Simulation summary

compound & space group & case & functional & remark & result & lab value \\
\hline
KLaZr2O6 & I-42m & +1.2% biaxial strain in the (001) plane & r2SCAN meta-GGA & - & unit-cell parameter a 5.815 Å; c-axis length 8.353 Å; crystallographic density D$_{x}$ 5.367 g cm⁻³; avg. NN distance r$_{NN}$ 2.208 Å; distance from zirconium to the closest atom in its first coordination shell 2.088 Å; d$_{max}$ from Zr to its first coordination shell 2.120 Å & - \\
epsilon-FeSi & No. 198 & +0.8% uniaxial strain along [111] & DFT (PBEsol) & - & unit-cell parameter a 4.413 Å; crystallographic density D$_{x}$ 6.489 g cm⁻³; avg. NN distance r$_{NN}$ 2.263 Å; distance from iron to the closest atom in its first coordination shell 2.260 Å; d$_{max}$ from Fe to its first coordination shell 2.721 Å; average Poisson strain -0.175 % & unstrained FeSi (P213): density 6.17 g/cm³; unstrained FeSi (cubic B20, P213): a = 4.484 Å (300 K, powder x-ray diffraction) \\
orthorhombic SnTiO$_{3}$ & No. 38 & at 5 GPa & DFT (PBEsol) & - & unit-cell parameter a 3.821 Å; cell parameter along the b axis 5.534 Å; c-axis length 5.639 Å; crystallographic density D$_{x}$ 5.976 g cm⁻³; avg. NN distance r$_{NN}$ 1.926 Å; d$_{max}$ from Sn to its first coordination shell 2.474 Å & - \\
trigonal CoAgAl & No. 156 & - & DFT (PBE) & - & unit-cell parameter a 2.805 Å; c-axis length 6.392 Å; crystallographic density D$_{x}$ 7.387 g cm⁻³; avg. NN distance r$_{NN}$ 2.548 Å; distance from silver to the closest atom in its first coordination shell 2.772 Å; d$_{max}$ from Ag to its first coordination shell 2.832 Å & - \\
Sr2InFeSi2 & Pnma & - & DFT (PBE) & - & unit-cell parameter a 8.379 Å; cell parameter along the b axis 4.183 Å; c-axis length 16.62 Å & - \\
rhombohedral GeSi$_{2}$C$_{2}$ & No. 160 & - & rev-vdW-DF2 & - & unit-cell parameter a 2.911 Å; c-axis length 53.25 Å; crystallographic density D$_{x}$ 3.897 g cm⁻³; avg. NN distance r$_{NN}$ 1.912 Å & - \\
rhombohedral KNbO3 & R3m & -2% uniaxial strain along [0001] & DFT (PBE) & - & unit-cell parameter a 5.756 Å; c-axis length 6.918 Å; crystallographic density D$_{x}$ 4.518 g cm⁻³; avg. NN distance r$_{NN}$ 2.071 Å; distance from niobium to the closest atom in its first coordination shell 1.898 Å; d$_{max}$ from Nb to its first coordination shell 1.898 Å & unstrained KNbO3 (orthorhombic, Amm2): density 4.621 g/cm³ (single crystal) \\
orthorhombic TaAsO$_{5}$ & No. 62 & - & DFT (PBE) & - & unit-cell parameter a 11.80 Å; cell parameter along the b axis 5.569 Å; c-axis length 6.952 Å; crystallographic density D$_{x}$ 4.885 g cm⁻³; avg. NN distance r$_{NN}$ 1.760 Å; distance from tantalum to the closest atom in its first coordination shell 1.914 Å & - \\
trigonal HfPtS$_{2}$Se$_{2}$ & No. 156 & -1% uniaxial strain along [1-100] & r²SCAN+D3(BJ) & - & unit-cell parameter a 3.622 Å; c-axis length 23.30 Å; crystallographic density D$_{x}$ 7.427 g cm⁻³; avg. NN distance r$_{NN}$ 2.499 Å; distance from sulfur to the closest atom in its first coordination shell 2.414 Å; d$_{max}$ from S to its first coordination shell 2.532 Å & - \\
trigonal Cd$_{4}$Hg$_{2}$STe$_{5}$ & No. 156 & -1% uniaxial strain along [0001] & DFT (PBE) & - & unit-cell parameter a 4.630 Å; c-axis length 22.36 Å; crystallographic density D$_{x}$ 6.082 g cm⁻³; avg. NN distance r$_{NN}$ 2.789 Å; distance from cadmium to the closest atom in its first coordination shell 2.558 Å; d$_{max}$ from Cd to its first coordination shell 2.849 Å & - \\
monoclinic PdTeSe & No. 12 & +0.75% uniaxial strain along [010] & DFT (PBE) & - & unit-cell parameter a 11.95 Å; cell parameter along the b axis 3.983 Å; c-axis length 6.844 Å; crystallographic density D$_{x}$ 7.590 g cm⁻³; avg. NN distance r$_{NN}$ 2.609 Å; distance from palladium to the closest atom in its first coordination shell 2.569 Å & - \\
hexagonal RhCo & No. 187 & -2% biaxial strain in the (0001) plane & DFT (PBE) & - & unit-cell parameter a 2.607 Å; c-axis length 4.249 Å; crystallographic density D$_{x}$ 10.75 g cm⁻³; avg. NN distance r$_{NN}$ 2.604 Å; distance from rhodium to the closest atom in its first coordination shell 2.604 Å; d$_{max}$ from Rh to its first coordination shell 2.607 Å & - \\
orthorhombic W$_{2}$MoO$_{9}$ & No. 65 & +1.6% uniaxial strain along [001] & DFT (PBE) & - & unit-cell parameter a 7.451 Å; cell parameter along the b axis 12.88 Å; c-axis length 3.891 Å; crystallographic density D$_{x}$ 5.406 g cm⁻³; avg. NN distance r$_{NN}$ 1.922 Å; distance from molybdenum to the closest atom in its first coordination shell 1.910 Å & - \\
monoclinic Ti$_{4}$Fe$_{2}$O & No. 12 & - & DFT (PBE) & doubtful & unit-cell parameter a 4.455 Å; cell parameter along the b axis 9.395 Å; c-axis length 4.453 Å; crystallographic density D$_{x}$ 5.697 g cm⁻³; avg. NN distance r$_{NN}$ 2.009 Å; interaxial angle β in the conventional cell 93.39 ° & - \\
tetragonal SnZnO$_{2}$ & No. 99 & - & PBE+D3(BJ) & - & unit-cell parameter a 3.872 Å; c-axis length 4.453 Å; crystallographic density D$_{x}$ 5.373 g cm⁻³; avg. NN distance r$_{NN}$ 2.069 Å & - \\
monoclinic Ta$_{4}$Ru$_{2}$N$_{3}$ & No. 12 & +0.75% biaxial strain in the (001) plane & r2SCAN meta-GGA & - & unit-cell parameter a 5.227 Å; cell parameter along the b axis 9.260 Å; c-axis length 4.781 Å; crystallographic density D$_{x}$ 13.89 g cm⁻³; avg. NN distance r$_{NN}$ 2.117 Å; distance from ruthenium to the closest atom in its first coordination shell 2.180 Å & - \\
tetragonal LiAgMnF$_{4}$ & No. 91 & - & PBE+U & - & unit-cell parameter a 6.539 Å; c-axis length 8.971 Å & - \\
In4GaAl3N8 & P3m1 & - & r2SCAN meta-GGA & - & unit-cell parameter a 3.326 Å; c-axis length 21.84 Å; crystallographic density D$_{x}$ 5.728 g cm⁻³; avg. NN distance r$_{NN}$ 1.972 Å & - \\
In3N2As & Imm2 & - & DFT (PBEsol) & - & unit-cell parameter a 3.735 Å; cell parameter along the b axis 11.37 Å; c-axis length 5.350 Å; crystallographic density D$_{x}$ 6.543 g cm⁻³; avg. NN distance r$_{NN}$ 2.240 Å; distance from arsenic to the closest atom in its first coordination shell 2.579 Å & - \\
CoFe & Cmmm & - & DFT (PBE) & - & unit-cell parameter a 2.835 Å; cell parameter along the b axis 4.016 Å; c-axis length 12.07 Å; crystallographic density D$_{x}$ 8.320 g cm⁻³; avg. NN distance r$_{NN}$ 2.449 Å; shortest Co nearest-neighbor distance 2.443 Å & CoFe (phase not stated): density 8.3 g/cm³ (Permendur, nominal 50% Co) \\
LaF3 & Pnma & +1% uniaxial strain along [100] & DFT (PBE) & - & unit-cell parameter a 7.068 Å; cell parameter along the b axis 7.352 Å; c-axis length 4.536 Å; crystallographic density D$_{x}$ 5.521 g cm⁻³; avg. NN distance r$_{NN}$ 2.461 Å; distance from lanthanum to the closest atom in its first coordination shell 2.455 Å & unstrained LaF3 (P-3c1): density 5.94 g/cm³ (given as specific gravity) \\
3R-GaSe & - & -1.6% biaxial strain in the (0001) plane & PBE+D3(BJ) & - & unit-cell parameter a 3.719 Å; c-axis length 24.04 Å; crystallographic density D$_{x}$ 5.144 g cm⁻³; avg. NN distance r$_{NN}$ 2.457 Å; distance from selenium to the closest atom in its first coordination shell 2.466 Å; d$_{max}$ from Se to its first coordination shell 2.467 Å & unstrained GaSe (hexagonal, P63/mmc): density 5.03 g/cm³; unstrained GaSe (γ (3R), R3m): a = 3.755, c = 23.91 Å \\
orthorhombic Ta$_{2}$WMo$_{2}$ & No. 69 & -1.6% uniaxial strain along [001] & DFT (PBEsol) & - & unit-cell parameter a 3.197 Å; cell parameter along the b axis 4.589 Å; c-axis length 22.01 Å; crystallographic density D$_{x}$ 15.17 g cm⁻³; avg. NN distance r$_{NN}$ 2.700 Å; distance from molybdenum to the closest atom in its first coordination shell 2.646 Å & - \\
6H-SiC & P63mc & - & DFT (PBEsol) & - & unit-cell parameter a 3.084 Å; c-axis length 15.13 Å; crystallographic density D$_{x}$ 3.204 g cm⁻³; avg. NN distance r$_{NN}$ 1.889 Å; shortest Si nearest-neighbor distance 1.888 Å & a = 3.086, c = 15.117 Å (hexagonal, 300 K), density 3.2 g/cm³ (α (6H)) \\